compound; space group; case; functional; remark; result; expt.
Cd3Tl; R-3m; -; GGA-PBEsol; doubtful; mean Fermi velocity 10.63 10⁵ m/s; -
hexagonal close-packed elemental tin; -; at 1.5 GPa; BLYP; doubtful; mean Fermi velocity 10.27 10⁵ m/s; -
Nb2CN; P4/mmm; +1.5% shear strain between [001] and [110]; r2SCAN+rVV10; -; mean Fermi velocity 7.979 10⁵ m/s; -
ordered Ga0.75Al0.25; P4/mmm; -; GGA-PBEsol; doubtful; mean Fermi velocity 11.79 10⁵ m/s; -
Be3Ga; P-6m2; -; GGA-PBE; doubtful; mean Fermi velocity 11.70 10⁵ m/s; -
CoFeNiPd; Pmmm; -3% biaxial strain in the (100) plane; GGA-PBE; doubtful; mean Fermi velocity 3.505 10⁵ m/s; -
HfN; P63/mmc; -0.5% biaxial strain in the (0001) plane; GGA-PBE; doubtful; mean Fermi velocity 4.819 10⁵ m/s; -
CdMnO2; R-3m; -; revPBE; not the ground state; "mean Fermi velocity 2.323 10⁵ m/s; largest spin moment on one atom 4.372 μB"; -
L12 GaPt3; Pm-3m; -; RPBE; -; mean Fermi velocity 3.616 10⁵ m/s; -
AlAsGaN; R3m; on the lattice of GaAlNSb; vdW-DF-cx; doubtful; mean Fermi velocity 7.982 10⁵ m/s; -
hcp platinum; -; -; AM05; -; "mean Fermi velocity 3.777 10⁵ m/s; energy relative to the fcc structure 70.33 meV/atom"; -
manganese monotelluride; P6_3/mmc; +1.5% biaxial strain in the (11-20) plane, other dimensions held; GGA-PBEsol; -; "mean Fermi velocity 3.343 10⁵ m/s; largest spin moment on one atom 3.675 μB; energy relative to the unstrained cell 1.628 meV/atom; mean in-plane stress, positive in tension 1.339 GPa"; MnTe (P63/mmc): ordered moment = 4.62 μB (for Mn, at 2 K, by neutron diffraction, on a single crystal)
cubic rhenium(VI) oxide; Pm-3m; -; DFT-LDA; -; mean Fermi velocity 9.122 10⁵ m/s; -
TiPt2Pd; P4mm; -; SCAN; -; "mean Fermi velocity 4.903 10⁵ m/s; spin polarisation near the Fermi level 11.88 %; largest spin moment on one atom 0.550 μB"; -
Eu2OTe; R-3m; -; GGA-PBE; -; "mean Fermi velocity 1.462 10⁵ m/s; largest spin moment on one atom 6.600 μB"; -
simple cubic elemental bismuth; -; -; BLYP; doubtful; mean Fermi velocity 15.11 10⁵ m/s; -
Pb2SbBr; P4/mmm; on the lattice of Pb2SbCl; GGA-PBE; doubtful; mean Fermi velocity 6.003 10⁵ m/s; -
CdSb2Ti; P3m1; on the lattice of CdZrSb2; SCAN; -; mean Fermi velocity 2.330 10⁵ m/s; -
elemental antimony; P6_3/mmc; -; PBEsol+D3(BJ); -; mean Fermi velocity 11.07 10⁵ m/s; -
barium monosilicide; Cmcm; +3% biaxial strain in the (001) plane; rSCAN; doubtful; mean Fermi velocity 3.337 10⁵ m/s; -
PtCoO2; R-3m; at 1.5 GPa; GGA-PBEsol; -; "mean Fermi velocity 5.944 10⁵ m/s; Drude plasma energy (mean over directions) 4.556 eV; Drude plasma energy (in the basal plane) 5.577 eV; resistivity times mean free path, ρλ (mean over directions) 19.79 10⁻¹⁶ Ω m²; resistivity times mean free path, ρλ (in the basal plane) 13.21 10⁻¹⁶ Ω m²"; -
B2 nickel monoaluminide; -; -; GGA-PBE; doubtful; mean Fermi velocity 6.809 10⁵ m/s; -
L11 CuNi; -; -; LAK; -; "mean Fermi velocity 4.789 10⁵ m/s; largest spin moment on one atom 0.619 μB"; -
AsGaInN; R3m; -; r²SCAN; doubtful; mean Fermi velocity 3.612 10⁵ m/s; -
FePt3; Pm-3m; on the lattice of Ni3Fe; SCAN; doubtful; "mean Fermi velocity 4.385 10⁵ m/s; spin polarisation near the Fermi level -35.64 %"; -
HfMoN2; P-3m1; -3% biaxial strain in the (10-10) plane; GGA-PBE; doubtful; mean Fermi velocity 3.347 10⁵ m/s; -
Pt3Ag; Cmmm; -; GGA-PBE; doubtful; mean Fermi velocity 4.629 10⁵ m/s; -
ThZn2; P6/mmm; -; rev-vdW-DF2; doubtful; mean Fermi velocity 3.264 10⁵ m/s; -
LuIn3; Pm-3m; -; GGA-PBEsol; doubtful; mean Fermi velocity 7.378 10⁵ m/s; -
CdS2Sn; P4mm; at 0.5 GPa; rev-vdW-DF2; -; mean Fermi velocity 3.861 10⁵ m/s; -
ordered Mg0.5Zn0.5Te; R-3m; -; r²SCAN; -; mean Fermi velocity 4.125 10⁵ m/s; -
B2 PtTi; Pm-3m; -; rSCAN; -; mean Fermi velocity 4.067 10⁵ m/s; -